{"compound": "YCr₃(BO₃)₃", "space_group": "R32", "method": "PBE", "largest atomic magnetic moment [Bohr magnetons]": 2.80, "μ_0M_s [T]": 0.00, "energy change from FM to the most stable non-FM ordering [meV per magnetic atom]": -147}
{"compound": "BaBe2N2", "space_group": "I4/mcm", "method": "PBE", "average volume per atom [A^3/atom]": 13.6}
{"compound": "lutetium orthoaluminate", "space_group": "Ia3̄", "method": "r2SCAN", "average volume per atom [A^3/atom]": 11.2}
{"compound": "elpasolite (dipotassium sodium aluminum hexafluoride)", "method": "r2SCAN", "average volume per atom [A^3/atom]": 13.2, "measured": "volume = 13.36 Å³/atom (diffraction)"}
{"compound": "LiWF₅", "space_group": "P4/n", "method": "r2SCAN", "net magnetization [μB/atom]": 0.00}
{"compound": "Tl₃GaF₆", "space_group": "C2/m", "method": "r2SCAN+rVV10", "net magnetization [μB/atom]": 0.00}
{"compound": "LiHoO₂", "space_group": "I4₁/amd", "method": "HSE06", "remark": "4f levels left out", "computed Eg [eV]": 5.87}
{"compound": "AgMn2FeSe4", "space_group": "P-42m", "method": "r2SCAN", "net magnetization [μB/atom]": 0.00}